{"formula": "CdAl4SbAs3Se", "sg": "Pm", "case": "+2.25% biaxial strain in the (100) plane", "xc": "GGA-PBEsol", "hole eff. mass (directional harmonic avg.) [mₑ]": 0.230, "total energy per atom referenced to zero strain [meV atom⁻¹]": 9.763, "mean in-plane stress (negative in compression) [GPa]": 2.756}
{"formula": "LaCoAs", "sg": "I41md", "xc": "MACE-MPA-0 (machine-learned potential)", "shear modulus (VRH average) [GPa]": 37.02, "isotropic Young's modulus in the Voigt–Reuss–Hill (VRH) scheme [GPa]": 97.53, "C11 [GPa]": 137.0, "C12 [GPa]": 53.88, "C13 [GPa]": 72.00, "C33 [GPa]": 131.5}
{"formula": "Ni3Cu3Co2", "sg": "No. 6", "xc": "HSE", "remark": "doubtful: the cell isn't fully relaxed", "net magnetic moment μ [Bohr magnetons per atom]": 0.87}
{"formula": "HfInNaF6", "sg": "No. 149", "case": "+3% (10-10) biaxial strain", "xc": "PET-MAD-S 1.6 (machine-learned potential)", "volume per atom [Å³ per atom]": 18.9}
{"formula": "Ni4PtAl5", "sg": "P4/mmm", "xc": "r²SCAN", "volume per atom [Å³ per atom]": 12.3}
{"formula": "Ba2SrSn3O9", "sg": "Cmmm", "xc": "GGA-PBEsol", "formation enthalpy [eV atom⁻¹]": -2.33}
{"formula": "AlLaF6", "sg": "No. 225", "case": "-1% [110] uniaxial strain", "xc": "AM05", "remark": "doubtful", "hole eff. mass (directional harmonic avg.) [mₑ]": 5.509}
{"formula": "chalcopyrite cadmium silicon diarsenide", "sg": "No. 122", "case": "under 4 GPa pressure", "xc": "SCAN+rVV10", "volume per atom [Å³ per atom]": 22.5}
{"formula": "CrRuIrGa", "sg": "R3m", "case": "-2% uniaxial strain along [1-100]", "xc": "r²SCAN", "remark": "doubtful: the average over energy may be far from the value at the Fermi level itself, and can even change the other way", "D(E) averaged from about 0.4 eV below to about 0.4 eV above EF [states/eV per atom]": 0.271}
{"formula": "carbon dioxide", "sg": "No. 136", "case": "under 1.5 GPa pressure", "xc": "SevenNet-0+D3(BJ) (machine-learned potential)", "remark": "doubtful: it relaxed to a cell whose proportions differ from the given one's by over 8%", "volume per atom [Å³ per atom]": 13.0, "experimental value": "CO2 (Pa-3) at ambient pressure: volume 14.82 Å³/atom (150 K, diffraction)"}
{"formula": "manganese aluminum germanide", "sg": "No. 59", "case": "90° spiral spin structure", "xc": "HSE", "calculated band gap Eg [eV]": 0.00, "experimental value": "MnAlGe (P4/nmm): band gap 0 eV (metallic, no gap)"}
{"formula": "Au2Na4I5Cl", "sg": "No. 12", "xc": "SevenNet-l3i5 (machine-learned potential)", "volume per atom [Å³ per atom]": 31.7}
{"formula": "Sc5Co4Sn", "sg": "P4/mmm", "xc": "DFT-LDA", "net magnetic moment μ [Bohr magnetons per atom]": 0.00}
{"formula": "CrCs3O8", "sg": "No. 121", "xc": "r²SCAN", "power reflection coefficient at 589 nm [%]": 11.38, "real refractive index (589 nm)": 2.018, "extinction coefficient at 589 nm": 0.001, "real refractive index (193 nm)": 1.640, "extinction coefficient at 193 nm": 0.191}
{"formula": "V2PtNi3", "sg": "P4/mmm", "xc": "PET-OMat-S (machine-learned potential)", "frequency of the lowest Γ-point optical mode (negative values denote imaginary frequencies) [cm^-1]": 82.42}
{"formula": "elemental nitrogen", "sg": "No. 194", "case": "-1% (0001) biaxial strain", "xc": "GLLB-SC", "calculated band gap Eg [eV]": 11.12, "experimental value": "N2 (Pa-3): optical gap 8.5 eV (film, 6 K, VUV absorption)"}